Computed values

| Crystal | Space group | Case | Theory | Remark | Result | measured |
|---|---|---|---|---|---|---|
| TiGeO4 | I-4 | +1.5% biaxial strain in the (001) plane, other dimensions held | HSE | - | calculated min. direct gap 6.331 eV | - |
| CuAsN<sub>2</sub> | P1, triclinic | - | GGA-PBEsol | - | average volume per atom 11.6 Å³/atom | - |
| YNi2Cd | P63/mmc | - | PET-OMat-S (machine-learned potential) | - | E<sub>f</sub> -0.28 eV per atom | - |
| CeMnCuGe<sub>2</sub> | I-4m2, tetragonal | - | GGA-PBEsol | - | mass density 7.816 g/cm3; average distance from each atom to its closest neighbor 2.574 Å; a-axis lattice constant 4.064 Å; ⟨d⟩ from the Cu site to its 4 NNs 2.434 Å | - |
| NbRh3 | P63/mmc | - | rSCAN | doubtful: it includes the strain energy of another functional's geometry | E<sub>f</sub> -0.53 eV per atom | - |
| C20H18 | C2 | - | SevenNet-0+D3(BJ) (machine-learned potential) | - | average volume per atom 8.6 Å³/atom | volume 9.16 Å³/atom (130 K, diffraction) |
| orthorhombic NiGe | - | - | vdW-DF2 | - | density of electronic states g(E) within roughly 0.2 eV on either side of the Fermi level 0.324 states/eV per atom | - |
| CrPt<sub>6</sub>Pb | P4/mmm, tetragonal | - | DFT-LDA | - | net spin moment 0.34 Bohr magnetons per atom | - |